PET-OMAD-S (machine-learned potential) gives La2Zn2PSbO2 [P4mm] (+1.5% uniaxial strain along [100]) a total energy per atom referenced to zero strain of 1.186 meV atom⁻¹ and a uniaxial stress (+ tensile, − compressive) of 1.288 GPa. Experiment gives Nb (Im-3m) a volume of 17.98 Å³/atom (diffraction). DFT-r2SCAN gives omega-phase Nb a cell volume per atom of 18.4 Å³ per atom. optB86b-vdW predicts that ordered SrAgP0.5As0.5 [P-6m2] (4 GPa) has a cell volume per atom of 22.3 Å³ per atom. When unstrained Al5C3N (alloy, P63/mmc) is measured, the band gap is 2.2 eV. HSE12s predicts that Al5C3N [P63mc] (+3% biaxial strain in the (10-10) plane) has a theoretical band gap of 1.27 eV. HISS predicts that MgLu3O [Pm-3m] (biaxially strained by +3% in the (111) plane) (remark: without LO-TO splitting) has a highest Γ-point phonon frequency of 310 cm-1. DFT-PBEsol gives ScMoV4 [F-43m] a lowest optical-branch frequency at the BZ center (negative for an imaginary mode) of 126.8 cm-1. DFT (LDA) gives Mg6SSe2Te3 [Pm] (+2.4% biaxial strain in the (100) plane, other dimensions held) a total energy per atom referenced to zero strain of 9.904 meV atom⁻¹ and a mean in-plane stress σ_∥ (positive = tensile) of 2.212 GPa. optB86b-vdW gives Ti2SnS5Se [P3m1] an average DOS within approximately ±0.2 eV of the Fermi level of 0.145 states/eV per atom.